First-principles data

BiSbO2Se2 [Cmmm]
functional: PBE
atomic volume: 21.7 Å³ per atom

ReRh [P4/mmm], +1% uniaxial strain along [110]
functional: PBE
lattice parameter along the a axis: 2.702 Å
cell length c: 3.951 Å
ρ: 16.65 g/cm³
mean nearest-neighbour distance: 2.702 Å
shortest Re–X distance (X in the first shell): 2.702 Å
maximum first-shell Re–neighbour separation r_max: 2.758 Å

scrutinyite (PbO2), -1% biaxial strain in the (100) plane
functional: PBEsol
atomic volume: 13.6 Å³ per atom
measured: unstrained PbO2 (Pbcn): volume 13.49 Å³/atom (diffraction)

monoclinic MnSb2S4, -1.5% biaxial strain in the (001) plane
functional: HSEsol
calculated E_gap: 1.59 eV
measured: unstrained MnSb2S4 (phase not stated): band gap 1.0 eV (600 to 750 K, thermal gap, electrical conductivity)

rock-salt GeS [Fm-3m], at 5 GPa
functional: MS2
atomic volume: 18.3 Å³ per atom
measured: GeS (Pnma) at ambient pressure: volume 20.48 Å³/atom (diffraction)

Hf2N2O [I4/mmm], at 4.5 GPa
functional: HSE06@PBE
calculated E_gap: 3.12 eV

PtCu3 [P-6m2]
functional: PBEsol
ρ: 12.80 g/cm³
mean nearest-neighbour distance: 2.535 Å
lattice parameter along the a axis: 2.628 Å
cell length c: 8.362 Å
avg. NN distance at the Pt site (12 neighbors): 2.646 Å

Fe4Co3Ni [Cmmm], -0.75% uniaxial strain along [010]
functional: MEAM (force field)
ΔE vs. the undeformed cell: 0.122 meV/atom
σ_uniaxial (tensile > 0): -0.448 GPa

SnGe2N4 [Imma], +1% biaxial strain in the (001) plane
functional: HSE06@PBE
calculated direct gap E_g,dir: 1.687 eV

BaLi2Se2 [I4/mmm]
functional: PBE
remark: without LO-TO splitting
highest Γ-point phonon frequency: 377 cm^-1

ThC12 [Fm-3m]
functional: r2SCAN
DOS near E_F (about ±0.4 eV): 0.249 states/eV per atom

HfSnS2Se2, two-dimensional structure
functional: HSE06
remark: doubtful: the gap is so narrow that the bands may be crossed or inverted
calculated E_gap: 0.11 eV

CaIn2SbP [P63mc]
functional: MACE-MPA-0 (machine-learned potential)
atomic volume: 29.2 Å³ per atom

perovskite-type YRh3B [Pm-3m], +4.5% biaxial strain in the (110) plane, other dimensions held
functional: SevenNet-l3i5 (machine-learned potential)
ΔE vs. the undeformed cell: 66.00 meV/atom
mean in-plane stress (negative in compression): 14.23 GPa

Ti7NbN8 [C2/m], -1% uniaxial strain along [100]
functional: PET-OMAD-S (machine-learned potential)
atomic volume: 9.4 Å³ per atom

WMoRu5Ir [Amm2], +3.6% shear strain between [100] and [001]
functional: MS2
DOS near E_F (about ±0.2 eV): 0.793 states/eV per atom
ΔE vs. the undeformed cell: 11.18 meV/atom
shear stress component: 7.112 GPa

ordered MoTe1.5S0.5, two-dimensional structure
functional: PBEsol
lattice parameter along the a axis: 3.400 Å
b-axis length: 5.871 Å
mean nearest-neighbour distance: 2.548 Å
out-of-plane distance between the outermost atoms: 3.745 Å

shandite-type Ni3Sn2S2, at 20 GPa
functional: PBEsol
atomic volume: 13.6 Å³ per atom
measured: Ni3Sn2S2 (R-3m) at ambient pressure: volume 16.25 Å³/atom (diffraction)

WPdSi [Cm], on the lattice of WGeSi
functional: revTPSS
calculated E_gap: 0.00 eV

BaHfFe2Si2 [P4mm]
functional: LDA
DOS near E_F (about ±0.2 eV): 0.707 states/eV per atom

Y2GeSiO7 [Cm], +0.75% biaxial strain in the (010) plane
functional: PBE
electron effective mass: 0.48 m0

monoclinic ZrO2 [P21/c], +1% uniaxial strain along [001]
functional: rigid-ion Morse (force field)
atomic volume: 11.9 Å³ per atom
measured: unstrained ZrO2 (P21/c): volume 11.72 Å³/atom (diffraction)

Hf2ZrRuN4 [Pmmm], -0.8% biaxial strain in the (001) plane
functional: r2SCAN
DOS near E_F (about ±0.2 eV): 0.337 states/eV per atom
ΔE vs. the undeformed cell: 2.539 meV/atom
mean in-plane stress (negative in compression): -4.316 GPa

HfCrN [Cmmm], +2.25% shear strain between [100] and [001]
functional: PBEsol
calculated E_gap: 0.00 eV